formula, space group, system, expt., functional, result
BeCdPb2P4, I-4, -, -, PBE0, computed minimum vertical band gap 1.081 eV
ZnInAlS4, I-4, +3% biaxial strain in the (100) plane, -, HSE06, computed minimum vertical band gap 3.126 eV; strain-induced change in total energy 7.562 meV per atom; mean in-plane normal stress in the tension-positive convention 1.701 GPa
AtI3, Cmc21, -, -, DD-r2SCANH, computed minimum vertical band gap 0.987 eV
CsRb2InBr4, P2/m, +2.4% uniaxial strain along [010], -, DD-r2SCANH, computed minimum vertical band gap 5.501 eV
cadmium pyrophosphate, C2/m, -, -, r2SCANh, computed minimum vertical band gap 5.294 eV
InAl4P4Sb, R3m, -, -, r2SCANh, computed minimum vertical band gap 1.660 eV
Ba2ZnO3, Immm, -, -, HSE06, computed minimum vertical band gap 2.169 eV
Tl2CdZnF6, P4/mmm, at 8 GPa, -, B3PW91, computed minimum vertical band gap 5.531 eV
ordered Zn0.5Hg0.5Te, P3m1, -1.5% biaxial strain in the (11-20) plane, -, HSE06, computed minimum vertical band gap 0.747 eV; strain-induced change in total energy 3.614 meV per atom; mean in-plane normal stress in the tension-positive convention -1.139 GPa
BaSnF6, R-3m, on the lattice of BaIrF6, -, HSE06, computed minimum vertical band gap 7.663 eV
NiAs-type barium oxide, P63/mmc, -2% biaxial strain in the (10-10) plane, "unstrained BaO (NaCl type, Fm-3m): smallest direct gap 3.98 eV (single crystal, 2 K, direct gap at X point)", B3PW91, computed minimum vertical band gap 4.160 eV
TiRuAl2, F-43m, +1.2% biaxial strain in the (001) plane, -, PBE0, computed minimum vertical band gap 1.561 eV
LaNbS4, P2/c, -, -, HSE06, computed minimum vertical band gap 1.916 eV
CSe2, Cmce, at 1.5 GPa, -, HSE06+D3, computed minimum vertical band gap 2.657 eV
CuNbO3, C2/m, -2% biaxial strain in the (001) plane, "unstrained CuNbO3 (C2/m): smallest direct gap 2.09 eV (powder, diffuse reflectance)", HSE06, computed minimum vertical band gap 2.524 eV; strain-induced change in total energy 4.292 meV per atom; mean in-plane normal stress in the tension-positive convention -2.515 GPa
YScIn2N4, C2/m, +2.4% biaxial strain in the (001) plane, -, DD-PBE0, computed minimum vertical band gap 2.664 eV
SrCaLaTaO6, Cm, -, -, mBJ, computed minimum vertical band gap 5.030 eV
CsIrS2, R-3m, -, -, HSE06, computed minimum vertical band gap 2.502 eV
AlGaS5, I-4, -, -, TM, computed minimum vertical band gap 2.327 eV
Br, R-3m, -, -, B3LYP, computed minimum vertical band gap 2.457 eV
ordered Cd0.6Hg0.4S, R3m, -, -, DSH, computed minimum vertical band gap 1.407 eV
BaPb3Se4, Cmmm, on the lattice of BaPb3S4, -, LDA, computed minimum vertical band gap 0.482 eV
MgGaAlSeSTe2, P1, +1% biaxial strain in the (010) plane, -, evGW@r2SCAN, computed minimum vertical band gap 3.566 eV
rutile tin dioxide, P42/mnm, "+3.6% uniaxial strain along [001], other dimensions held", unstrained SnO2 (P42/mnm): band gap 3.6 eV (bulk), PBEsol, computed minimum vertical band gap 0.351 eV